alpha-Bi2O3 (P21/c): calculated and measured properties

Density
- calculated, HSE06: 9.08 g/cm³
- calculated, PBEsol: 9.515 g/cm³
- calculated, r²SCAN: 9.27 g/cm³
- calculated, r2SCANh: 9.28 g/cm³
- calculated, HSEsol: 9.56 g/cm³
- calculated, r2SCAN+D4: 9.44 g/cm³
- calculated, r2SCAN+rVV10: 9.52 g/cm³
- calculated, HSE06+D3: 9.73 g/cm³
- calculated, r2SCAN+U: 9.27 g/cm³
- calculated, PBE: 8.93 g/cm³
- measured: 9 g/cm³ (bismite)
- measured: 9.371 g/cm³ (α (bismite), 298 K, X-ray density)

Debye temperature
- calculated, r2SCAN+D3: 239 K
- calculated, revPBE: 193 K
- calculated, HSE06+D3: 253 K
- calculated, SCAN: 246 K
- calculated, BEEF-vdW: 219 K
- calculated, LDA: 247 K
- calculated, vdW-DF-cx: 240 K
- calculated, revPBE+D3: 241 K
- calculated, PBE: 219 K
- calculated, PBE0: 224 K
- calculated, PBE+D3: 239 K
- calculated, r²SCAN: 230 K
- calculated, PBEsol: 238 K
- calculated, BLYP: 194 K
- measured: 316 K (α)

Static dielectric constant
- calculated, PBEsol: 34.24
- calculated, r2SCANh: 29.9
- calculated, r2SCAN+rVV10: 32.6
- calculated, r²SCAN: 31.85
- measured: 18.2 (298 K, at 2 MHz)

Bulk modulus
- calculated, PBEsol: 65 GPa
- calculated, r²SCAN: 54 GPa
- calculated, r2SCAN+rVV10: 68 GPa
- calculated, r2SCAN+D4: 62 GPa
- calculated, r2SCAN+U: 55 GPa
- measured: 85.4 GPa (alpha, monoclinic, powder, 300 K, high-pressure synchrotron XRD)

Cohesive energy
- calculated, diffusion Monte Carlo, on the r2SCAN structure: 3.82 eV/atom
- calculated, RPA, on the r2SCAN structure: 3.78 eV/atom
- calculated, r2SCAN+rVV10: 4.07 eV/atom
- calculated, r²SCAN: 3.9 eV/atom
- calculated, PBE: 4.01 eV/atom
- measured: 1735.6 kJ/mol, or 3.5977 eV per atom (298.15 K, enthalpy of atomisation at 298 K)

Formation energy
- calculated, SevenNet-0 (machine-learned potential): -1.257 eV/atom
- calculated, r2SCAN+U: -1.373 eV/atom
- calculated, BLYP: -1.2 eV/atom
- calculated, PBEsol: -1.254 eV/atom
- calculated, SCAN: -1.13 eV/atom
- calculated, BEEF-vdW: -1.231 eV/atom
- calculated, HSE06+D3: -1.176 eV/atom
- calculated, HSEsol: -1.165 eV/atom
- calculated, r²SCAN: -1.284 eV/atom
- calculated, PBE0: -1.126 eV/atom
- calculated, r2SCAN+rVV10: -1.346 eV/atom
- calculated, vdW-DF2: -1.388 eV/atom
- calculated, HSE06: -1.107 eV/atom
- calculated, LDA: -1.458 eV/atom
- measured: -574 kJ/mol, or -1.19 eV/atom (formation enthalpy, monoclinic, 298 K)

Band gap
- calculated, HSE06, on the r2SCAN structure: 3.37 eV
- calculated, MS2: 2.34 eV
- calculated, PBEsol: 2.13 eV
- calculated, r2SCAN, corrected for spin-orbit coupling: 2.48 eV
- calculated, revTPSS: 2.24 eV
- calculated, LDA: 2.21 eV
- calculated, GW (G₀W₀@HSE06): 3.48 eV
- calculated, PBE0: 4.26 eV
- calculated, GW (G₀W₀@PBEsol): 3.09 eV
- calculated, vdW-DF2: 2.21 eV
- calculated, HSE06 with spin-orbit coupling, on the r2SCAN structure: 3.08 eV
- calculated, B3LYP, on the r2SCAN structure: 3.81 eV
- calculated, BLYP: 2.44 eV
- calculated, r²SCAN: 2.76 eV
- measured: 2.8 eV (α, monoclinic)
- measured: 2.9 eV
- measured: 2.85 eV (α, monoclinic)
- measured: 2.84 eV (α, powder)